Formula  Space group  System  Theory  Remark  Calculated band gap [eV]  observed
SrBi2HfO6  R3  at 4 GPa  r2SCANh  -  4.10  -
Pd5Sn  C2/m  -  optB86b-vdW  -  0.00  -
trigonal TiLi2N2  P-3m1, no. 164  -  QSGW  -  2.20  -
rhombohedral Pb2Ge2S3Se  R-3m, no. 166  -  DFT (LDA)  -  0.00  -
tetragonal Al4Co6NbTa  I4/mmm, no. 139  biaxially strained by -2.25% in the (001) plane, cell otherwise fixed  HSEsol  -  0.00  -
trigonal indium(I) selenide  P-3m1, no. 164  biaxially strained by -1.5% in the (11-20) plane, cell otherwise fixed  HSEsol  -  0.00  -
orthorhombic thiophosphoryl fluoride  Pmn21, no. 31  at 0.5 gigapascals  HSE06+D3  -  6.05  -
monoclinic CdN6  C2, no. 5  +1.2% [100] uniaxial strain  DFT (LDA)  -  1.61  -
orthorhombic Ga3TlO4Cl4  Fmm2, no. 42  -  SCAN+rVV10  -  2.71  -
rhombohedral In6Au2AgNi3  R-3, no. 148  -  hybrid DFT (HSE06)  -  0.00  -
monoclinic GaIn3TeSeS2  Cm, no. 8  -  HSE06+D3(BJ)  -  1.31  -
monoclinic Fe5V  P2/m, no. 10  -  MS-PBEl  doubtful  0.00  -
hexagonal ordered W0.75Mo0.25S2  P-6m2, no. 187  -  DFT (LDA)  -  0.79  W0.75Mo0.25S2 (alloy, P63/mmc): optical gap = 1.9 eV (1 layer, reflectance contrast at room temperature)
orthorhombic VKBrCl5  Imm2, no. 44  -  DFT (LDA)  -  0.26  -
Co2Pt  P-3m1  -  DFT (r2SCAN)  -  0.00  -
infinite-layer CuCaO2  -  -0.75% [110] uniaxial strain  hybrid DFT (HSE06)  -  0.00  unstrained CuCaO2 (P4/mmm): band gap = 1.5 eV